Calculated properties

When HgBe3S3Se (space group No. 156) is calculated with GGA-PBE, the volume is 18 Å³/atom. When layered perovskite potassium tetrafluoronickelate(II) is calculated with PBE+U, the volume is 16 Å³/atom. Experiment gives it a volume of 15.06 Å³/atom (diffraction). We ran PET-OMat-S (machine-learned potential) on Sn2Si4CGe5 (space group No. 156) and found that its shear modulus (Hill average) is 29.48 GPa, its Young's modulus (Hill average) is 76.67 GPa, its elastic constant C11 is 92.38 GPa, its elastic constant C12 is 51.34 GPa, its elastic constant C13 is 37.02 GPa and its elastic constant C33 is 145.4 GPa. When Ni6GaBi (space group Pmm2) is calculated with GGA-PBE, the density of states within about 0.2 eV of the Fermi level is 0.808 states/eV per atom.